DFT results

When Vac_Ge^{0} in MgGeTi2O6 (space group R3) (pure-element reservoirs, 40-atom supercell) is calculated with PET-OMAD-S (machine-learned potential), the defect formation energy is -0.67 eV.
We ran PBE+D3(BJ) on a sheet of gamma-InSe (2 monolayers) and found that its ionization energy is 5.63 eV.
When S_Ga^{0} in a sheet of GaS (supercell size: 36 atoms, chemical potential limit: Ga-rich) is calculated with PBE, the defect formation energy is 4.39 eV.
When Cs2SnI6 double perovskite is calculated with MACE-MPA-0 (machine-learned potential), the volume is 48.2 Å³/atom. In the lab, Cs2SnI6 (Fm-3m) shows a volume of 43.67 Å³/atom (293 K, diffraction).
We ran PET-OMAD-S (machine-learned potential) on SnSi3 (space group Pmma) and found that its volume is 22.9 Å³/atom.
We ran PBEsol on Sb_Si in Mg2GeSiN4 (space group P2_1) (1 in every 4 substituted) and found that its theoretical widest gap near the Fermi level is 2.417 eV and its theoretical gap between filled and empty levels is 0.000 eV.
We ran LDA on a (001) film of W2Re (around 13 Å thick, {110} surface in the parent cubic setting, substitutional Mo on the outermost W sites) and found that its mean distance to the nearest neighbour is 2.627 Å, its height between the outermost atoms is 10.77 Å and its distance from a replaced site to the nearest atom of the rest of the film is 2.597 Å.
We ran MS2 on Se_I in CaH12O6I2 (space group P321) (1 in every 4 substituted) and found that its net spin moment of the cell is 1 μB and its largest spin moment on one atom is 0.488 μB.